DFT results

- orthorhombic La$_4$MnN$_4$Pd in Cmmm: PBEsol volume 17 Å³ per atom
- trigonal CoNi$_2$Sn$_3$ in P$\bar{3}$m1: r2SCAN+rVV10 volume 15 Å³ per atom
- tetragonal ScSiSm in I4/mmm, (100)-plane biaxial strain: +2.4%: SevenNet-l3i5 (machine-learned potential) volume 24 Å³ per atom [experiment: unstrained ScSiSm (I4/mmm): volume = 23.48 Å³/atom (diffraction)]
- tetragonal CoNb$_5$Si$_2$ in P$\bar{4}$m2: PET-OMat-S (machine-learned potential) volume 16 Å³ per atom
- hexagonal InSb in P6$_3$/mmc, under 1 GPa pressure: WC volume 28 Å³ per atom [experiment: InSb (F-43m) at ambient pressure: volume = 33.85 Å³/atom (diffraction)]
- orthorhombic Cl$_2$O$_2$Se in Fdd2, under 4 GPa pressure: HSE06+D3 volume 19 Å³ per atom
- Sc2PtGa in P4/mmm: MACE-MPA-0 (machine-learned potential) volume 18 Å³ per atom
- tetragonal Cr$_4$Ta$_3$ in I4/mmm: PBEsol volume 14 Å³ per atom
- orthorhombic NiPt$_2$Si$_3$Ti$_3$ in Imm2: PBEsol volume 16 Å³ per atom
- tetragonal CsMnO$_4$Rb$_2$ in I$\bar{4}$2m: r2SCAN volume 22 Å³ per atom
- tetragonal CdPb$_2$SSe$_2$ in I4mm, (001)-plane biaxial strain: -0.8%: r2SCAN volume 26 Å³ per atom
- CaO2 in I4/mmm: r2SCAN volume 12 Å³ per atom
- orthorhombic NbS$_8$WZr$_2$ in Imm2: r2SCAN+D3(BJ) volume 21 Å³ per atom
- alpha-MnMoO4-type CrVO4 in C2/m, at 4.5 GPa: PET-OMat-S+D3(BJ) (machine-learned potential) volume 12 Å³ per atom [experiment: CrVO4 (C2/m) at ambient pressure: volume = 11.66 Å³/atom (293 K, diffraction)]
- orthorhombic Fe$_{14}$MnSi in Cmmm: PET-OMat-S (machine-learned potential) volume 11 Å³ per atom
- Cu3AsS3Se in Cm, -1.5% biaxial strain in the (010) plane: PBEsol volume 18 Å³ per atom
- hexagonal AlB$_2$ in P6/mmm, under uniaxial strain of +1% in the [11$\bar{2}$0] direction: HSE06 volume 9 Å³ per atom
- chalcopyrite GeP$_2$Zn, under uniaxial strain of +3% in the [110] direction: r2SCAN volume 20 Å³ per atom [experiment: unstrained GeP2Zn (I-42d): volume = 20.05 Å³/atom (diffraction)]
- trigonal AlCu$_3$GaHf$_2$Ni in P3m1, (0001)-plane biaxial strain: +1.5%: PBEsol volume 15 Å³ per atom
- C6H4BrNO in P21, at 4 GPa: HSE06+D3 volume 10 Å³ per atom [experiment: C6H4BrNO (P21) at ambient pressure: volume = 11.84 Å³/atom (100 K, diffraction)]
- orthorhombic MoN$_2$Ta in Pmm2, ordered, space group Pmm2, 33% unlike pairs: PET-OMAD-S (machine-learned potential) volume 10 Å³ per atom
- Y2SnC in P63/mmc, -3.6% uniaxial strain along [11-20]: PET-OMat-S (machine-learned potential) volume 22 Å³ per atom
- Zn2HgSe3 in P1: HSE06 volume 23 Å³ per atom
- VNbTaO6 in P42nm: PBEsol (remark: not the ground state) volume 11 Å³ per atom
- Ti2RuNi2Si5 in P4/mmm: PBEsol volume 13 Å³ per atom
- tetragonal Pt$_2$Si: r2SCAN volume 15 Å³ per atom [experiment: volume = 15.49 Å³/atom (diffraction)]
- cubic Br$_3$HgNa in Pm$\bar{3}$m: PET-MAD-S 1.6 (machine-learned potential) volume 34 Å³ per atom
- orthorhombic CuIn$_2$S$_4$V in Amm2: r2SCAN volume 23 Å³ per atom
- tetragonal Se$_3$W in P4/mbm: PET-OMAD-S (machine-learned potential) volume 35 Å³ per atom
- tetragonal GeLuPt$_3$ in P4mm: r2SCAN volume 19 Å³ per atom
- rhombohedral NiRh$_4$Si$_2$ in R$\bar{3}$m: MACE-MPA-0 (machine-learned potential) volume 14 Å³ per atom
- monoclinic Au$_8$Cd$_3$ in C2/m: HSE06 volume 18 Å³ per atom